Computed values

Formula	Space group	Theory	Volume [Å³ per atom]	experiment
HInO2	No. 31	MACE-MPA-0 (machine-learned potential)	10.4	volume = 9.80 Å³/atom (diffraction)